PBEsol predicts that orthorhombic Cu2CoI4 [Fmm2] (+1.5% (001) biaxial strain) has a cell volume per atom of 29.3 Å3/atom.
PBEsol gives rhombohedral Cs3K2AgSb2 [R-3m] (-2.4% (10-10) biaxial strain) an E_strain of 5.409 meV atom⁻¹ and a mean in-plane stress σ_∥ (positive = tensile) of -0.920 GPa.
evGW@r²SCAN predicts that C2N2O3 [Pnma] has a calculated band gap E_g of 7.70 eV.
rev-vdW-DF2 gives SnPtS4 [P3m1] (-1% biaxial strain in the (0001) plane) a (0001) out-of-plane strain of 1.113 %.
r²SCAN predicts that Ta2FeCo2 [Immm] (remark: doubtful: it includes the strain energy of another functional's geometry) has an E_form of 0.00 eV per atom.
PET-OMat-S (machine-learned potential) gives PdNi2CoIn2 [Cmmm] an arithmetic mean of the Voigt and Reuss shear moduli of 34.36 GPa, an E_VRH of 92.75 GPa, a polycrystalline Poisson's ratio ν (Hill average) of 0.349, a speed of sound (longitudinal, polycrystalline) of 4.276 km/s, a v_t (polycrystal) of 2.057 km/s and a Debye temperature from elastic constants of 265.4 K.
r²SCAN predicts that rhombohedral La2NiCdO6 [R3] (ordered, space group R3, 43% unlike pairs) has a calculated band gap E_g of 1.55 eV.
r²SCAN predicts that α-Ta2C [P-3m1] has a cell volume per atom of 13.8 Å3/atom. Measurements on it find a volume of 13.77 Å³/atom (293 K, diffraction).
r²SCAN-L gives MoRuCo [P63/mmc] (on the lattice of TaRuCo) (remark: doubtful: the average over energy may be far from the value at the Fermi level itself, and can even change the other way) a DOS within ~0.2 eV of E_F of 0.724 states/eV per atom.
LDA predicts that triclinic C32H30O8S2 [P-1] (pressure: 1.5 GPa) has a calculated band gap E_g of 0.66 eV.
r²SCAN gives cubic lanthanum monogermanide [F-43m] a DOS within ~0.2 eV of E_F of 1.242 states/eV per atom and an energy relative to the Cmcm phase of 821.0 meV atom⁻¹.
PET-OMat-S (machine-learned potential) predicts that monoclinic Co3GaAl2In [C2/m] (-1.5% (001) biaxial strain) has a cell volume per atom of 14.0 Å3/atom.
r²SCAN predicts that hexagonal Ti6SnBi2 [P-62m] has a cell volume per atom of 19.8 Å3/atom.
PBEsol predicts that CoAg [P4/nmm] (remark: without LO-TO splitting) has an ω_max(Γ) of 267 cm⁻¹.
LDA predicts that triclinic SnTiS2Se2 [P-1] (remark: doubtful: it includes the strain energy of another functional's geometry) has an E_form of -0.84 eV per atom.
r²SCAN predicts that Pd4Ag5 [C2/m] (+1.5% biaxial strain in the (001) plane) has a cell volume per atom of 16.4 Å3/atom.
EAM (force field) gives CoAu2Ni2 [I4mm] a bulk modulus K of 147 GPa.
r²SCAN predicts that hexagonal TaPtSi [P-62m] has a bulk modulus K of 239 GPa.
r²SCAN predicts that cubic AgGa [Pm-3m] has an E_form of 0.13 eV per atom.
PET-MAD-S 1.6 (machine-learned potential) predicts that tetragonal AgGa3As2Te2 [P-4m2] has a lowest optical phonon frequency at Γ (imaginary shown as negative) of 32.66 cm⁻¹.
HSE06 predicts that monoclinic Bi2YInO6 [Pc] (+1.2% (001) biaxial strain) has a calculated band gap E_g of 4.19 eV.
TPSS predicts that tetragonal SrCuO2 (remark: doubtful: it includes the strain energy of another functional's geometry) has an E_form of -1.75 eV per atom.
r²SCAN+rVV10 predicts that orthorhombic TcPt3O6 [Cmmm] has a DOS within ~0.2 eV of E_F of 0.321 states/eV per atom.
r²SCAN gives NiAs-type platinum monobismuthide [P63/mmc] a C13 of 85.01 GPa, a C33 of 219.2 GPa, a C44 of 32.67 GPa, a polycrystalline Poisson's ratio ν (Hill average) of 0.372, a speed of sound (longitudinal, polycrystalline) of 3.347 km/s and a v_t (polycrystal) of 1.512 km/s.